crystal & space group & case & functional & result & experiment \\
\hline
FePt₂Ni₉ & #123 & uniaxial ε_[001] = +2%, ε⊥ = 0 & GGA-PBE & average nearest-neighbour interatomic distance 2.539 Å; d_min(Ni–first shell) 2.516 Å; longest Ni bond length in the first coordination shell 2.641 Å & - \\
HgZnSeTe & #160 & -1% equibiaxial strain in (101̄0) & PET-MAD-S 1.6 (machine-learned potential) & cell volume per atom 28.7 Å^3/atom & - \\
YCd₃ & #225 & - & GGA-PBEsol & D(E) averaged from about 0.2 eV below to about 0.2 eV above EF 0.340 states/eV per atom; ⟨vF⟩ 8.217 10⁵ m/s & - \\
β-GaAlO₃ & #12 & - & GGA-PBEsol & calculated E_gap 3.01 eV & GaAlO3 (alloy, R-3c): band gap 6.45 eV (film, XPS energy-loss onset) \\
Ru₅Si₃ & #55 & +0.8% equibiaxial strain in (001) & GGA-PBEsol & longest Si bond length in the first coordination shell 3.103 Å; lattice strain Δd/d0 of the (001) planes -0.709 % & - \\
HfRu2NiSi4 & Pm & - & r²SCAN & D(E) averaged from about 0.2 eV below to about 0.2 eV above EF 0.297 states/eV per atom & - \\
Fe₂PtNi₉ & #123 & - & GGA-PBE & lattice parameter a 3.585 Å; c 10.71 Å; volumetric mass density 10.07 g/cm3; average nearest-neighbour interatomic distance 2.494 Å; d_min(Pt–first shell) 2.535 Å; longest Pt bond length in the first coordination shell 2.602 Å & - \\
BaSrTi2O6 & P4/mmm & on the lattice of BaCaTi2O6 & GGA-PBEsol & Hill-averaged shear modulus GH 120.1 GPa; polycrystalline Young's modulus (Hill) 299.7 GPa; second-order elastic constant C11 356.7 GPa; second-order elastic constant C12 120.2 GPa; second-order elastic constant C13 116.0 GPa & - \\
TiSi (titanium monosilicide) & #65 & -1% equibiaxial strain in (001) & SCAN & cell volume per atom 14.4 Å^3/atom & - \\
ordered Mg₀.₃₇₅Zn₀.₆₂₅O & #6 & 46% unlike-species pairs, Pm ordering & PBE0 & calculated E_gap 4.07 eV & - \\
AuNiPdSn & P3m1 & -2% biaxial strain in the (11-20) plane & GGA-PBE & calculated E_gap 0.00 eV & - \\
MgZnSn₂O₆ & #146 & - & PBE+D3(BJ) & electron effective mass 0.22 m₀ & - \\
Ru₂IrCo & #156 & +2% equibiaxial strain in (0001) & GGA-PBE & net magnetization 0.41 Bohr magnetons per atom & - \\
cinnabar-type mercury telluride & - & -2% equibiaxial strain in (0001) & r²SCAN & reciprocal of the direction-averaged inverse hole effective mass 0.716 m₀; E_strain 2.067 meV atom⁻¹; mean in-plane normal stress in the tension-positive convention -0.540 GPa & unstrained HgTe (F-43m): hole mass 0.5 m_e \\
3C-silicon carbide & - & -2% equibiaxial strain in (111) & r²SCAN & cell volume per atom 10.0 Å^3/atom & unstrained SiC (F-43m): volume 10.35 Å³/atom (diffraction) \\
VMoSe4 & P-6m2 & - & PBE+D3(BJ) & E_form -0.69 eV atom⁻¹ & - \\